Simulation summary

Crystal & Space group & Case & Method & Remark & Result & measured \\
\hline
defect chalcopyrite Ga$_{2}$S$_{4}$Zn & - & - & HSE06 & - & magnetic moment 0.0 μB per atom & - \\
Li6Mg5In4Cl20 & I4/mmm & - & a fit to the RPA's screening (on r2SCAN's bands) & - & reciprocal screening length 1.24 Å⁻¹ & - \\
ClRe$_{3}$Se$_{4}$ & No. 2 & - & r2SCAN+rVV10 & - & electron DOS mass 1.94 m₀; electron effective mass in the lightest direction 1.17 m₀; effective electron mass m$_{n}$* in the direction of largest mass 5.66 m₀; energy of the next band above the CBM at the same k-point, relative to the CBM 0.60 eV; DOS effective mass m$_{d}$* for holes 1.28 m₀; hole effective mass in the lightest direction 0.59 m₀ & - \\
Ru$_{3}$Sb$_{2}$Ti$_{2}$ & No. 160 & temperature: 300 & Boltzmann equation in PET-OMAD, on a structure that the potential relaxed and DFT didn't & - & mean LTC at room temperature (phonon Boltzmann equation, machine-learned force field) 9.46 W/m·K; κ$_{ph}$ at room temperature along the most thermally conductive direction, from the BTE using a machine learning potential (MLP) 10.22 W/m·K; smallest eigenvalue of κ$_{lat}$ (ML potential, phonon BTE, T = 300 K) 7.96 W/m·K; ratio of κ$_{L}$ along the most conductive direction to that along the least conductive at room temperature (Boltzmann transport, ML interatomic potential) 1.28; κ$_{L}$,avg (300 K, isotopically pure, BTE, MLIP) 9.83 W/m·K; mean relative phonon linewidth at room temperature (BTE, machine-learning potential) 0.5 % & - \\
Al$_{2}$CsGe$_{3}$SiTe$_{2}$ & No. 38 & - & r2SCAN & - & mean atomic volume 29 Å^3/atom & - \\
C$_{3}$N$_{4}$ & No. 121 & - & r2SCAN & - & mean atomic volume 6 Å^3/atom & - \\
AlAs$_{4}$CuSi$_{2}$ & No. 82 & temperature: 300, carriers: holes, doping: 18 & r2SCAN & - & relative contribution of polar optical phonons to hole scattering in the pure crystal at room temperature 71 %; Fröhlich scattering rate for holes in the pristine material at room temperature 5.7 per ps; valence-band deformation potential 1.9 eV; ε$_{inf}$ specified in the AMSET settings 12.0; low-frequency dielectric constant used as input to AMSET 13.3; effective PO phonon energy ħω_PO 41 meV & - \\
ClOSb & No. 14 & - & r2SCAN with independent particles and HSE06's gap & - & IPA optical dielectric constant 4.10; Abbe number 20.6; polarization anisotropy of the absorption onset 0.20 eV; absorption coefficient at 589 nm 0.00 per μm & - \\
Na$_{3}$O$_{8}$RbS$_{2}$ & No. 164 & - & r2SCAN+rVV10 & - & calculated bandgap 5.9 eV & - \\
AsRh$_{4}$ & No. 65 & compare: mixture & PBE & - & DFT-PBE energy gap E$_{g}$ 0.00 eV & - \\
ClFLu$_{2}$Se$_{2}$ & No. 63 & - & r2SCAN+D4 & - & calculated bandgap 2.7 eV & - \\
AlAuSe$_{2}$ & No. 115 & - & r2SCAN+rVV10 & - & heat of formation -0.5 eV per atom & - \\
Cs2GeF6 & Fm-3m & element: Cs & PET-OMAD, harmonic (on a structure that the potential relaxed and DFT didn't) & - & MLIP-predicted lowest ω$_{opt}$(Γ) (< 0 if imaginary) 59 cm⁻¹; maximum phonon frequency at Γ from a machine-learned interatomic potential (no NAC) 564 cm⁻¹; minimum phonon frequency over cell-doubling q-points with a machine-learned interatomic potential (negative values denote imaginary frequencies) 29 cm⁻¹; imaginary soft-mode frequency from an ML potential (most negative value, 0 if none) 0 cm⁻¹; upper limit of the phonon spectrum predicted by an ML potential 591 cm⁻¹; average vibrational frequency calculated with a machine-learned force field 237 cm⁻¹ & highest zone-centre phonon 614 cm⁻¹ (powder, Raman) \\
AgNaS$_{4}$Sc$_{2}$ & No. 166 & - & r2SCAN & - & magnetic moment 0.0 μB per atom & - \\
Rb2TlPb3F9 & P31m & - & at 0 K, r2SCAN & - & largest clamped electro-optic coefficient 7.23 pm/V; clamped Pockels figure of merit n³r maximised over direction 35.7 pm/V; maximum ratio of clamped n³r to the dielectric constant in the field direction 1.27 pm/V & - \\
Al$_{3}$C$_{3}$U & No. 194 & - & r2SCAN & the magnetic order is undecided & magnetic moment 0.4 μB per atom & - \\